Eu2O2(SO4) [C2/c] was studied in r2SCANh, where its computed bandgap equals 1.73 eV.

SrTa2O6 [Pnma] (on the r2SCAN structure) was studied in G0W0@r2SCAN, where its computed bandgap equals 5.33 eV. In the lab, it shows a band gap of 4.4 eV (powder, diffuse-reflection absorption spectroscopy).